Calculated properties

Cd2OTe (space group I-42d, no. 122), +3% isotropic strain within the (001) plane
functional: DFT-HSE06
atomic volume: 24 Å³ per atom

palmierite-type Ba3V2O8, -1% isotropic strain within the (0001) plane
functional: BLYP
atomic volume: 17 Å³ per atom
experimental value: unstrained Ba3V2O8 (R-3m): volume = 15.70 Å³/atom (diffraction)